Simulation summary

Bi3 Sb1 Te6 [#6], two-dimensional structure, layer number N = 1
functional: PBE+D3(BJ)
enthalpy of formation: -0.11 eV/atom

Mo1 O1 S1 [#129], two-dimensional structure, layer number N = 1
functional: DFT (LDA)
enthalpy of formation: -1.08 eV/atom

BeTiCTe [R3m]
functional: PET-MAD-S 1.6 (machine-learned potential)
enthalpy of formation: 0.22 eV/atom

Si3Ge3N8 [Pm]
functional: DFT-PBEsol
enthalpy of formation: -0.67 eV/atom

As2 Ca1 Pd2 [#139]
functional: DFT-PBEsol
enthalpy of formation: -0.75 eV/atom

Ta2NbSi6 [C222]
functional: PET-OMAD-S (machine-learned potential)
enthalpy of formation: -0.61 eV/atom

zabuyelite (dilithium carbonate) [#15]
functional: MACE-MPA-0 (machine-learned potential)
enthalpy of formation: -2.05 eV/atom
expt.: formation enthalpy -2.0996 eV/atom (monoclinic, 298 K)

CsRbSnBr6 [F-43m]
functional: SevenNet-0 (machine-learned potential)
enthalpy of formation: -1.37 eV/atom

Bi2 S3 Sb2 Te3 [#8]
functional: optB88-vdW
enthalpy of formation: -0.29 eV/atom

Ge1 Si3 Ti1 Zr1 [#5]
functional: PET-MAD-S 1.6 (machine-learned potential)
enthalpy of formation: -0.46 eV/atom

As1 K1 O3 Zn4 [#187]
functional: WC
enthalpy of formation: -0.99 eV/atom

Na2 Nb1 O6 Ta1 [#99]
functional: DFT-PBE
enthalpy of formation: -2.59 eV/atom

ordered Ga0.5Al0.5Te [#156]
functional: PBE+D3(BJ)
enthalpy of formation: -0.30 eV/atom

Ag1 Br2 Cu1 [#160]
functional: PBE+D3(BJ)
remark: doubtful: it includes the strain energy of another functional's geometry
enthalpy of formation: -0.33 eV/atom

wurtzite InSb [P63mc]
functional: DFT-PBE
enthalpy of formation: -0.12 eV/atom
expt.: InSb (F-43m): formation enthalpy -30.5 kJ/mol

zircon-type bismuth vanadium tetraoxide
functional: DFT-PBE
enthalpy of formation: -2.00 eV/atom

ordered Mo0.5W0.5Si2 [#65]
functional: MACE-MPA-0 (machine-learned potential)
enthalpy of formation: -0.44 eV/atom

Bi2 Si1 Zn1 [#122]
functional: DFT-PBEsol
enthalpy of formation: 0.25 eV/atom

Mo2 Nb1 S3 Se3 [#8], two-dimensional structure, layer number N = 1
functional: PET-OMat-S (machine-learned potential)
remark: doubtful: it includes the strain energy of another functional's geometry
enthalpy of formation: -0.84 eV/atom

CoNi3Si2 [P21/m]
functional: DFT (LDA)
remark: doubtful: it includes the strain energy of another functional's geometry
enthalpy of formation: -0.62 eV/atom

Ge1 In1 O7 Sc1 Si1 [#1]
functional: MACE-MPA-0 (machine-learned potential)
enthalpy of formation: -2.55 eV/atom

Mg2Cd2Se3Te [P3m1]
functional: RPBE
remark: doubtful: it includes the strain energy of another functional's geometry
enthalpy of formation: -0.85 eV/atom

MgZnSiGeO6 [R3]
functional: PBEsol+D3(BJ)
remark: doubtful: it includes the strain energy of another functional's geometry
enthalpy of formation: -2.28 eV/atom

ordered WGe0.5Si1.5 [#38]
functional: AM05
remark: doubtful: it includes the strain energy of another functional's geometry
enthalpy of formation: -0.37 eV/atom

K1 Li4 O5 Ta1 [#2]
functional: DFT-PBE
remark: doubtful: it includes the strain energy of another functional's geometry
enthalpy of formation: -2.26 eV/atom

P1 Pb1 Te3 [#148]
functional: rev-vdW-DF2
enthalpy of formation: -0.05 eV/atom

C1 Nb1 Si1 W1 [#25]
functional: DFT-PBEsol
enthalpy of formation: -0.11 eV/atom

pyrite-type NiS2 [Pa-3]
functional: DFT-PBE
remark: doubtful: it includes the strain energy of another functional's geometry
enthalpy of formation: -0.26 eV/atom
expt.: formation enthalpy -131.4 kJ/mol (298 K)

Cd1 In1 Sc1 Se4 [#16]
functional: DFT-PBEsol
enthalpy of formation: -0.82 eV/atom

Mg4 S3 Te3 Zn2 [#8]
functional: r²SCAN+rVV10+SOC
remark: doubtful: it includes the strain energy of another functional's geometry
enthalpy of formation: -1.08 eV/atom

Nb1 O8 Ta1 W2 [#65]
functional: DFT (LDA)
enthalpy of formation: -2.64 eV/atom

Sn2GeSi [P-4m2]
functional: DFT-PBE
remark: doubtful: it includes the strain energy of another functional's geometry
enthalpy of formation: 0.10 eV/atom